Calculated properties

* AgSnO(AsO₄) (space group C2/c, monoclinic): r²SCAN cell volume per atom 13.1 A^3/atom
* Mg2HgZn2Se5 (space group I-4m2): r²SCAN+rVV10 cell volume per atom 25.1 A^3/atom
* KPrPdO3 (space group C2/m): r²SCAN cell volume per atom 15.8 A^3/atom [lab value: volume = 15.59 Å³/atom (294 K, diffraction)]
* RbCd(CO₃)F (space group P6̄m2, hexagonal): r²SCAN cell volume per atom 14.6 A^3/atom [lab value: RbCd(CO3)F (P-6c2): volume = 15.23 Å³/atom (293 K, diffraction)]